{"formula": "orthorhombic Ge2SeTe", "sg": "Pmm2", "xc": "r²SCAN", "formation enthalpy [eV atom⁻¹]": -0.07}
{"formula": "BeO", "sg": "P42/mnm", "case": "+1.2% biaxial strain in the (001) plane", "xc": "HSE", "theoretical Eg [eV]": 8.93, "expt.": "unstrained BeO (wurtzite, P63mc): band gap = 10.6 eV"}